First-principles data

Q: What does LDA give for HgZnSeTe (space group R3m)?
A: The incompressibility is 53 GPa.

Task: estimate the r²SCAN result for TiBiFe2O6 (space group R3).
Answer: electronic DOS in a window of about ±0.2 eV centered on the Fermi energy 0.707 states/eV per atom and largest atomic spin magnetic moment 3.628 μ_B

Q: What does GGA-PBEsol give for rhombohedral YOF (space group R-3m, No. 166)?
A: The length of lattice vector a is 3.773 Å, the cell length c is 18.81 Å, the density is 5.322 g/cm^3 and the average nearest-neighbour interatomic distance is 2.304 Å.
Experimentally, it has a = 3.797, c = 18.89 Å (rhombohedral, powder, hexagonal axes, X-ray diffraction) and a density of 5.23 g/cm³ (rhombohedral, powder, X-ray density, X-ray diffraction).

Task: estimate the r²SCAN+rVV10 result for MoCo2 (space group Fd-3m, No. 227).
Answer: net magnetization 1.34 μB per atom

Q: What does r²SCAN give for WTiGe2 (space group Pmm2)?
A: The length of lattice vector a is 3.129 Å, the cell length b is 4.078 Å, the cell length c is 4.910 Å, the density is 9.990 g/cm^3, the average nearest-neighbour interatomic distance is 2.655 Å and the distance from tungsten to the closest atom in its first coordination shell is 2.645 Å.

Task: estimate the PET-OMat-S (machine-learned potential) result for a two-dimensional (2D) nanosheet of ordered In0.5Ga0.5Se.
Answer: minimum optical phonon frequency ω_min at the Γ point (imaginary modes negative) 40.43 cm-1

Task: estimate the GGA-PBEsol result for Cu3Ge (space group P-6m2, No. 187) ((0001) plane strained biaxially by -1.5%).
Answer: length of lattice vector a 2.650 Å, cell length c 8.296 Å, density 8.662 g/cm^3, average nearest-neighbour interatomic distance 2.550 Å, distance from copper to the closest atom in its first coordination shell 2.522 Å and maximum first-shell Cu–neighbour separation r_max 2.650 Å

Q: What does SevenNet-l3i5 (machine-learned potential) give for CdSiAsI (space group P3m1, No. 156) (remark: doubtful: it includes the strain energy of another functional's geometry)?
A: The formation energy is 0.25 eV per atom.

Task: estimate the PW91 result for BiTaO4 (space group I41/amd, No. 141).
Answer: cell volume per atom 16.4 A^3/atom
As measured, BiTaO4 (Pnna) has a volume of 13.72 Å³/atom (diffraction).

Task: estimate the GGA-PBE result for rhombohedral BaTiO3 ((0001) plane strained biaxially by +3%).
Answer: cell volume per atom 14.3 A^3/atom
Experiment gives unstrained BaTiO3 (R3m) a volume of 12.83 Å³/atom (diffraction).

Q: What does r²SCAN give for K2AgNbS4 (space group Fddd, No. 70)?
A: The cell volume per atom is 27.9 A^3/atom.
Measurements on K2AgNbS4 (Fddd) find a volume of 27.62 Å³/atom (diffraction).

Q: What does revTPSS give for LaPd5 (space group P6/mmm, No. 191)?
A: The electronic DOS in a window of about ±0.2 eV centered on the Fermi energy is 0.826 states/eV per atom.

Q: What does LDA give for zinc blende CdTe (applied [110]–[001] shear of +3%) (remark: without LO-TO splitting)?
A: The highest optical phonon frequency at Γ is 152 cm-1.
Measurements on unstrained CdTe (F-43m) find a highest zone-centre phonon of 141 cm⁻¹ (Raman scattering).

Task: estimate the PBE0 result for kalininite (ZnCr2S4).
Answer: net magnetization 0.86 μB per atom
Experiment gives it a saturation moment per atom of 0.8571 μB (single crystal, in a saturating field, 1.5 K, pulsed-field magnetisation).

Q: What does GGA-PBEsol give for L12 PdAu3 (space group Pm-3m) (+3% uniaxial strain along [001])?
A: The minimum optical phonon frequency ω_min at the Γ point (imaginary modes negative) is 90.60 cm-1.

Q: What does r²SCAN give for ordered Mg0.5Zn0.5O (space group R-3m, No. 166)?
A: The length of lattice vector a is 2.997 Å, the cell length c is 29.33 Å, the density is 5.313 g/cm^3, the average nearest-neighbour interatomic distance is 2.111 Å, the distance from oxygen to the closest atom in its first coordination shell is 2.097 Å and the maximum first-shell O–neighbour separation r_max is 2.137 Å.